DFT results

PBE0@PBE gives a freestanding sheet of S2Sn a computed band gap of 3.16 eV.
GGA-PBE gives Al2As2GaP [Imm2] (constrained to the InAl2PAs2 lattice) a computed band gap of 1.04 eV.
PW91 gives O2Ti [P6222] a computed band gap of 3.42 eV. Experimentally, O2Ti (anatase, I41/amd) has a band gap of 3.2 eV (bulk).
r²SCANh gives As2Cd2Sr [P-3m1] (under uniaxial strain of +3% in the [1-100] direction) a computed band gap of 1.08 eV.
GGA-PBE gives CsI2Rb [P4/mmm] a computed band gap of 3.60 eV.
HSE06@PBE predicts that O6SnSr2Zr [C2/m] has a computed band gap of 5.68 eV.
revPBE predicts that BHf [Fm-3m] (constrained to the HfC lattice) has a computed band gap of 0.00 eV. In experiments on unstrained BHf (cubic, Fm-3m), the band gap is 0 eV (a metal, no gap).
PBE0@PBE gives a freestanding sheet of BN a computed band gap of 6.34 eV.
GLLB-SC gives half-Heusler FeSbTa (under uniaxial strain of -1.5% in the [110] direction) a computed band gap of 1.60 eV. When unstrained FeSbTa (F-43m) is measured, the band gap is 0.53 eV (room-temperature FTIR reflectance).
GGA-PBEsol gives CoO2Zn [P3m1] (+2.4% (0001) biaxial strain, out-of-plane dimension fixed) a computed band gap of 0.00 eV.
PBE0 gives Cd2Mg2Se3Te [P3m1] ((0001) in-plane biaxial strain of +3.6%) a computed band gap of 2.52 eV.
GGA-PBE predicts that B5GaN3Sb3 [P-6m2] has a computed band gap of 0.00 eV.
HSE06@PBE gives chlorargyrite (AgCl) a computed band gap of 2.35 eV. Experimentally, it has a band gap of 3.2 eV (indirect).
HSE06@PBE gives Ge3N4 [P31c] a computed band gap of 3.72 eV.
GGA-PBEsol gives willemite-II N4Si3 [I-43d] ((001) in-plane biaxial strain of +2%) a computed band gap of 3.76 eV. In experiments on unstrained N4Si3 (amorphous), the band gap is 5.0 eV (approximate value).
HSE06 hybrid DFT predicts that SnSiO4 [F-43m] has a computed band gap of 4.40 eV.
rev-vdW-DF2 predicts that Ag4Cu3In3 [Amm2] (at 10 GPa) has a computed band gap of 0.00 eV.
HSE06@PBE predicts that CdZn3O4 [P1] has a computed band gap of 1.95 eV. As measured, CdZn3O4 (alloy, P63mc) has a band gap of 2.46 eV (film, near-band-edge luminescence).
GGA-PBE gives Fe7Pt [Im-3m] (constrained to the Fe7Co lattice) a computed band gap of 0.00 eV.
HSE06+D3(BJ)-ATM+SOC gives MgZnSe2 [R3m] a computed band gap of 2.63 eV.
GGA-PBEsol gives Al2LaLuO6 [I-42m] ((100) in-plane biaxial strain of -2.4%) a computed band gap of 3.88 eV.
DFT-LDA gives Al2LaO6Sc [R32] a computed band gap of 3.75 eV.
optB88-vdW predicts that Ir2Si2Zn [P-3m1] ((0001) in-plane biaxial strain of +0.5%) has a computed band gap of 0.00 eV.
rSCAN predicts that Ba2O6ScTa [P4/mmm] (under uniaxial strain of +1.5% in the [100] direction) has a computed band gap of 1.47 eV. In the lab, unstrained Ba2O6ScTa (Fm-3m) shows a band gap of 4.66 eV (powder, diffuse reflectance).